DFT (r2SCAN) predicts that Ta3Mo4 (R-3m) has a calculated bandgap energy of 0.00 eV.
hybrid DFT (HSE06) predicts that Zr2Fe2Al (Immm, #71) ([100] axis strained uniaxially by -1.5%) has a calculated bandgap energy of 0.00 eV.
LAK predicts that TaPtSi (Pnma, #62) has a calculated bandgap energy of 0.00 eV.
DFT (r2SCAN) gives In2BP3 (I-4m2, #119) (-1.2% biaxial strain parallel to (001)) a calculated bandgap energy of 0.45 eV.
LAK gives CdSbP (C2, #5) ([100] axis strained uniaxially by +1%) a calculated bandgap energy of 0.66 eV.
DFT (r2SCAN) gives ZnHfN2 (P3m1, #156) (P = 20 GPa) a calculated bandgap energy of 2.69 eV.
hybrid DFT (HSE06) predicts that Al4AsSb3 (Amm2, #38) (P = 1 GPa) has a calculated bandgap energy of 1.18 eV.
hybrid DFT (HSE06) predicts that K4Pd2TeSe3 (Cm, #8) has a calculated bandgap energy of 1.42 eV.
hybrid DFT (HSE06) predicts that Ba2N2I (C2/c, #15) (constrained to the Ba2N2Br lattice) has a calculated bandgap energy of 0.00 eV.
hybrid DFT (HSE06) gives Pd3TeS3Se2 (Cm, #8) a calculated bandgap energy of 0.00 eV.
optB88-vdW predicts that LiZrPdGa (I-4m2, #119) has a calculated bandgap energy of 0.89 eV.
GLLB-SC predicts that Be2SSe (P-4m2, #115) ([110] axis strained uniaxially by -0.8%) has a calculated bandgap energy of 4.05 eV.
HSE06+D3(BJ) gives Zr2PbGeS6Se2 (Cm, #8) a calculated bandgap energy of 0.93 eV.
hybrid DFT (HSE06) gives zinc-blende CdSe ([110] axis strained uniaxially by +2%) a calculated bandgap energy of 1.44 eV. Experimentally, unstrained CdSe (sphalerite, F-43m) has a band gap of 1.7 eV (300 K, direct).
M06-SX predicts that CdSb2 (Pna21, #33) has a calculated bandgap energy of 1.26 eV.
hybrid DFT (HSE06) gives In3Ga2P2Sb3 (C2, #5) a calculated bandgap energy of 0.82 eV.
hybrid DFT (HSE06) gives NiAs-type AuSn ([11-20] axis strained uniaxially by -0.5%) a calculated bandgap energy of 0.00 eV. In the lab, unstrained AuSn (B8_1, P63/mmc) shows a band gap of 0 eV (a metal, no gap).
MS-B86bl gives LiTiPtTl (F-43m, #216) a calculated bandgap energy of 0.92 eV.
SG4 gives TiAgAl5 (P4/mmm, #123) a calculated bandgap energy of 0.00 eV.
DFT (r2SCAN) gives AuRh (P-6m2, #187) (constrained to the IrRh lattice) a calculated bandgap energy of 0.00 eV.
GW (G0W0 from r²SCAN) gives rutile GeO2 (P42/mnm) a calculated bandgap energy of 4.30 eV. In experiments on GeO2 (P42/mnm), the band gap is 4.68 eV (rutile, 10 K, optical absorption).
PBE0 gives cubic LaAlO3 a calculated bandgap energy of 5.60 eV. Experiment gives LaAlO3 (perovskite) a band gap of 5.6 eV (d-state bandgap).
HSE12s predicts that BaPbF6 (R-3, #148) (shear strain of +6.75% between the [1-100] and [0001] directions) has a calculated bandgap energy of 5.74 eV.
hybrid DFT (HSE06) gives Ag2ZrSeTe2 (Cmc21, #36) a calculated bandgap energy of 0.62 eV.